HfTiSi4 in Amm2, (010) surface, 5.4 Å film by DFT-PBEsol (remark: doubtful: it includes the strain energy of another functional's geometry) → surface energy 2.27 J/m²
IrO2 in P42/mnm, neutral O interstitial, 24-atom cell by DFT (LDA) → density of states within about 0.4 eV of the Fermi level 0.472 states/eV per atom
W2MoN3 in P3m1, neutral N vacancy (site 5 of 6), 48-atom cell by DFT-r2SCAN → density of states within about 0.4 eV of the Fermi level 0.660 states/eV per atom
In4Se3S in C2/m, No. 12 by PBE+D3(BJ) → mean spacing of the layers 8.291 Å
willemite-II Si3N4 in I-43d by HSE06@PBE → calculated widest gap near the Fermi level 5.569 eV, calculated gap between filled and empty levels 5.569 eV [expt.: Si3N4 (amorphous): band gap 5.0 eV (298 K)]
Sr2ZrTiO6 in Amm2, No. 38 by DFT-PBEsol → volume 13.1 Å³ per atom
CoNi2Si6 in Immm, No. 71 by SCAN → density of states within about 0.4 eV of the Fermi level 0.147 states/eV per atom
Al3AsSb2 in P3m1, No. 156, Sn atom occupying a Sb lattice site (SnSb) (site 3 of 4), 1/12 substitution by DFT-PBEsol → substitution energy 0.93 eV
ScPdSb in Imm2, No. 44, Cu atom occupying a Pd lattice site (CuPd), at a (110) biaxial strain of +0.75% (ordered structure's axes), site fraction 1/8 by DFT-PBEsol (remark: doubtful) → net spin moment of the cell 0.265 μB, largest spin moment on one atom 0.016 μB
monoclinic ZrO2 in P21/c, (010) surface, 7.8 Å film by DFT-PBEsol → surface energy 2.46 J/m² [expt.: ZrO2 (monoclinic, P21/c): mean surface energy 1.9 J/m² (surface enthalpy, derived from calorimetric data)]
SnSi5 in P-3m1, No. 164, B atom occupying a Si lattice site (BSi) (site 4 of 5), 1/30 substitution by DFT-PBEsol → substitution energy 0.08 eV
SiO2 in Pna21, (010) surface, 7.1 Å film by DFT-PBE → surface energy 1.87 J/m² [expt.: SiO2 (amorphous): mean surface energy 0.259 J/m² (296 K, surface in air, HF solution calorimetry)]
BaZnOS (barium zinc oxysulfide) in Cmcm, No. 63, (100) slab, 9.8 Å thick film by HSEsol → electron affinity 2.12 eV
ZrSeS, 2D form by DFT-PBE → hole mass (harmonic mean over directions) 0.191 m_e
BaFe2P2(100) surface in I4/mmm, No. 139, 7.6 Å thick film by revPBE (remark: doubtful) → work function 3.74 eV
SnGeS2Se2 in P2/m, No. 10, 2D form, number of layers: 1 by PBE+D3(BJ) → electron affinity 5.54 eV
Mn6SnBi in P-6m2, neutral Mn vacancy (12-fold site), 24-atom cell by DFT-PBE → mean outward shift of the defect site's first shell of neighbours 0.020 Å, largest shift of a host atom 0.148 Å
BSb in F-43m, (110) surface, 7.4 Å film by HSE03 → ionization potential 5.08 eV
SnGeSb4Te8 in C2/m, No. 12, neutral Sb-on-Te antisite defect (SbTe) (site 1 of 4), 42-atom cell, μi = μi(pure element) by rVV10 → formation energy 0.45 eV
Cu2SnBi in P-6m2, No. 187 by PBE+D3 → density of states within about 0.2 eV of the Fermi level 0.403 states/eV per atom
LiCoF4 in P21/c by PBE+U (remark: not the ground state) → largest spin moment on one atom 3.261 μB [expt.: ordered moment 3.62 μB (for Co, 2 K, neutron powder diffraction)]
In3GaP4 in Pmm2, Pb substituting for In (site 2 of 2), under +1.5% of biaxial strain in the (001) plane, 1 in 12 by PET-OMat-S (machine-learned potential) → substitution energy 1.26 eV
TaNbN2 in Pmc21, No. 26 by PET-OMAD-S (machine-learned potential) → lowest optical phonon at the zone centre (negative if imaginary) 87.63 cm⁻¹
Nb4C3N in Pm-3m, No. 221 by DFT-PBEsol → density of states within about 0.4 eV of the Fermi level 0.395 states/eV per atom
RuPt4 in I4/mmm, (110) surface, 5.9 Å film by DFT-PBE → density of states within about 0.2 eV of the Fermi level 1.564 states/eV per atom
Sc3AlInN5 in P2/m, No. 10 by PET-MAD-S 1.6 (machine-learned potential) → volume 11.0 Å³ per atom
δ′-niobium nitride(10-10) surface in P63/mmc, No. 194, 5.2 Å thick film by DFT-PBE → mean distance to the nearest neighbour 2.132 Å, distance between the film's outermost nuclei 3.779 Å, shortest distance between two atoms 2.116 Å
AgAl(11-20) surface in R-3m, No. 166, 7.3 Å thick film by WC (remark: doubtful: it includes the strain energy of another functional's geometry) → surface energy 1.09 J/m²
Ta2NbC3 in P-3m1, No. 164 by DFT-PBE (remark: without LO-TO splitting) → highest zone-center phonon frequency 651 cm⁻¹
W2Mo2SSe7 in Cm, No. 8, neutral interstitial Li (Li_i), simulation box of 24 atoms by PBE+D3(BJ) → largest shift of a host atom 0.107 Å
monoclinic silver carbonate(001) surface, 14.8 Å thick film by DFT-r2SCAN → ionization potential 6.47 eV
Ga10AlSbP12 in P1 by PET-OMAD-S (machine-learned potential) → transverse speed of sound in a polycrystal 2.588 km/s, elastic Debye temperature 314.7 K